DFT results

monoclinic BaBiO3 (space group C2/m), +1.2% biaxial strain in the (010) plane | r2SCAN | lattice parameter a 10.78 Å | cell length b 6.097 Å | lattice constant c 6.288 Å | density 7.768 g/cm^3 | average nearest-neighbor distance 2.274 Å | minimum first-shell distance around O 2.135 Å [measured: BaBiO3 (monoclinic distorted perovskite, C2/m): a = 6.182, b = 6.136, c = 8.663 Å (ceramic, 300 K, X-ray powder diffraction, on the paper's own axes); unstrained BaBiO3 (orthorhombic): density 7.88 g/cm³]
AlBNAs (space group P-6m2), -0.5% biaxial strain in the (0001) plane | LDA | calculated smallest direct gap 0.795 eV
Ti2Nb2CN3 (space group Pmmm) | PBEsol | electronic density of states near the Fermi level (within about 0.2 eV) 0.399 states/eV per atom
In3GaSe3S (space group P3m1), at 1 GPa | HSEsol | calculated VBM–CBM gap 1.2 eV
MnFePtNi9 (space group Amm2) | PBEsol | formation energy from the elements -0.1 eV atom⁻¹
Hg4SnGeSe8 (space group C2) | PBE | mean atomic volume 29 Å³ per atom
WMoS2Te2 (space group Pm) | LDA | electronic density of states near the Fermi level (within about 0.4 eV) 0.325 states/eV per atom
Zr6NiZn (space group Pm-3) | PBE | mean atomic volume 20 Å³ per atom
delafossite copper aluminum dioxide (space group R-3m) | PET-OMat-S (machine-learned potential) | elastic stiffness c44 32.89 GPa | Poisson's ratio ν_H in the Hill approximation 0.305 | polycrystalline P-wave velocity 7.286 km/s | polycrystalline transverse sound velocity 3.861 km/s | Debye temperature Θ_D from the average sound velocity 592.4 K
Ni3SeO6 (space group R3), on the lattice of Ni3TeO6 | PBEsol | average nearest-neighbor distance 1.963 Å | ⟨d_NN⟩ (Se site, 6-fold coordination) 1.958 Å
MgCdCo4O6 (space group P3m1) | PET-OMat-S (machine-learned potential) | mean atomic volume 13 Å³ per atom
CaGa2 (space group P63/mmc) | optB88-vdW (remark: doubtful: the pseudopotential, basis or grid may have caused an error) | lowest optical-branch frequency at the BZ center (negative for an imaginary mode) 126.2 1/cm
Nb2MoRu9 (space group P4/mmm) | PET-OMat-S (machine-learned potential) | elastic stiffness c44 164.6 GPa | Poisson's ratio ν_H in the Hill approximation 0.298 | polycrystalline P-wave velocity 6.148 km/s | polycrystalline transverse sound velocity 3.299 km/s | Debye temperature Θ_D from the average sound velocity 448.2 K
Zn3S2Se (space group I-4m2), -1.5% biaxial strain in the (001) plane, other dimensions held | PBEsol (remark: without LO-TO splitting) | highest phonon wavenumber at q = 0 (without LO–TO splitting) 335 1/cm
MgCdHF3 (space group Cmcm) | PBEsol | d_max from H to its first coordination shell 1.781 Å
ZnSnO3 (zinc tin trioxide) (space group P2/c) | PBEsol | calculated VBM–CBM gap 0.0 eV [measured: ZnSnO3 (phase not stated): band gap 3.5 eV (1e+20 carriers per cm³)]
β-HgS (space group F-43m), on the lattice of CdS | HSE06 | calculated VBM–CBM gap 0.5 eV [measured: HgS (F-43m): optical gap 0.54 eV (film, absorption edge from transmission and reflection)]
Pb2ZrTiO6 (lead zirconate titanate 50/50) (space group P4/mmm), at 9 GPa | PBE | volume change -4.888 %
Li2Fe2PAs (space group P4mm) | MACE-MPA-0 (machine-learned potential) | mean atomic volume 14 Å³ per atom
Ba2TiNbO6 (space group P4/mmm) | SevenNet-l3i5 (machine-learned potential) (remark: without LO-TO splitting) | highest phonon wavenumber at q = 0 (without LO–TO splitting) 504 1/cm
IrPtCu2Al8 (space group C222) | MACE-MPA-0 (machine-learned potential) | lowest optical-branch frequency at the BZ center (negative for an imaginary mode) 65.97 1/cm
ordered Mg0.5Zn0.5Se (space group P3m1), P3m1 order with 12% unlike pairs | LDA | calculated VBM–CBM gap 1.6 eV
cubic double perovskite barium yttrium niobate, +1% biaxial strain in the (111) plane | PBEsol | lattice parameter a 8.439 Å | density 6.108 g/cm^3 | average nearest-neighbor distance 2.206 Å | minimum first-shell distance around Ba 2.943 Å | d_max from Ba to its first coordination shell 3.004 Å | lattice strain perpendicular to the (111) planes -0.848 % [measured: unstrained Ba2YNbO6 (Fm-3m): a = 8.434 Å (295 K, powder XRD); unstrained Ba2YNbO6 (Fm-3m): density 6.11 g/cm³]
MoReS3Se (space group P3m1), +1.5% biaxial strain in the (0001) plane, other dimensions held | LDA | electronic density of states near the Fermi level (within about 0.2 eV) 0.477 states/eV per atom